Computed values

crystal & symmetry & system & functional & remark & result & expt. \\
\hline
ordered Ga0.5Al0.5N & P4/mmm & under uniaxial strain of -1% in the [001] direction & PBE & - & volume 9.1 Å³/atom & - \\
ordered W0.5Mo0.5N & Pmm2 & - & LDA & - & energy of formation -0.64 eV/atom & - \\
ZrSiC2 & P3m1 & -1.6% biaxial strain in the (0001) plane & PBEsol & - & calculated band gap 0.77 eV & - \\
tausonite (O3SrTi) & - & - & rSCAN & - & calculated smallest direct gap 2.755 eV & smallest direct gap 3.75 eV (cubic perovskite, Γ-Γ) \\
NiAs-type BeTe & - & - & PET-MAD-S 1.6 (machine-learned potential) & - & energy relative to the zinc blende structure 558.0 meV/atom & - \\
NaCl-type CdSe & - & - & PBEsol & - & bulk modulus 73 GPa & bulk modulus 74 GPa (6-coordinate, high-pressure phase) \\
bcc Fe & Im-3m & under uniaxial strain of -3.6% in the [001] direction & PBEsol & - & volume 10.7 Å³/atom & unstrained Fe (Im-3m): volume 11.84 Å³/atom (diffraction) \\
Te2SO9 & Cmmm & at 16 GPa & PBEsol & - & density of states within about 0.4 eV of the Fermi level 0.168 states/eV per atom & - \\
Bi2CdSe4 & - & 2D slab & PBE+SOC & - & electron affinity 5.11 eV & - \\
Al5CoCu & Cm & +1% (010) biaxial strain, out-of-plane dimension fixed & LDA & - & density of states within about 0.2 eV of the Fermi level 0.453 states/eV per atom & - \\
LaO8Sb3 & Cm & - & PBEsol & - & mean electron mass 1.44 m_e & - \\
rocksalt CV & - & at p = 6 GPa & LDA & without LO-TO splitting & top optical phonon 604 cm-1 & - \\